At the MACE-MPA-0 (machine-learned potential) level, a S_N center (4-fold site) in CdSiN2 (#160) (1-in-14 replacement) shows a ΔE_sub of 0.61 eV. At the vdW-DF-cx level, YFe2B2 (#139) shows a total magnetic moment per atom of 0.23 μB/atom. At the GGA-PBEsol level, Ruddlesden-Popper dibarium stannate shows a theoretical minimum direct energy gap of 2.997 eV. At the r²SCAN level, the (1 1 1) facet of IrSi2 (#225) (6.6 Å thick film) shows a surface energy γ of 1.06 J/m². According to PET-OMAD-S (machine-learned potential), the (1 1 0) facet of Ru2ZnSi (#123) (8.2 Å thick film) has a surface energy γ of 1.99 J/m². At the HSEsol level, the (101) surface of InTe (I4/mcm) (10.8 Å film) (remark: doubtful: the gap is so narrow that the bands may be crossed or inverted) shows a theoretical E_gap of 0.12 eV. Experimentally, bulk InTe (I4/mcm) has a band gap of 0.22 eV (polycrystal, optical absorption). At the r²SCAN level, SnGe2Te2Se (#1) shows a direction-averaged hole mass m_h (harmonic mean) of 0.067 m₀. At the LAK level, a Si_Mn⁰ center (next to 8 Mn) in D03 trimanganese silicide (32-atom supercell, Mn-rich conditions) (remark: doubtful: it includes the strain energy of another functional's geometry) shows a defect formation energy of -0.78 eV. At the GGA-PBEsol level, the (1 0 0) facet of Hf3C2N (#12) (13.7 Å thick film) shows a density of states within about 0.2 eV of the Fermi energy of 0.230 states/eV per atom. At the GGA-PBE level, cuprite red copper oxide (remark: doubtful: it includes the strain energy of another functional's geometry) shows a ΔH_f of -0.41 eV atom⁻¹. In the lab, it shows a formation enthalpy of -170.8 kJ/mol, or -0.5901 eV/atom (298 K). At the r2SCAN+rVV10 level, Ge2Sb4Se3Te5 (Cm) shows a ΔH_f of -0.14 eV atom⁻¹. According to SevenNet-l3i5 (machine-learned potential), the (1 0 0) facet of ZrTiGeSi3 (#5) (6.5 Å thick film) has a surface energy γ of 1.42 J/m². At the DFT-LDA level, defect chalcopyrite cadmium gallium telluride shows a ΔH_f of -0.34 eV atom⁻¹. At the GGA-PBEsol level, an isolated sheet of Sb4SeS5 shows a ⟨d_NN⟩ of 2.514 Å, a separation of the outermost nuclei along the surface normal of 6.537 Å, a lattice parameter a of 3.802 Å, a lattice parameter b of 13.96 Å, a nearest-neighbor distance averaged over S atoms of 2.504 Å and a nearest-neighbor distance averaged over Se atoms of 2.627 Å. At the r²SCAN level, the (111) surface of C (Fd-3m) (10.3 Å film, hydrogen-capped) shows a CBM depth below vacuum of 0.40 eV. According to rVV10, As substituting for Te in Ti2CTe2 (I4/mmm) (1 in 10) has a ΔE_sub of 0.43 eV.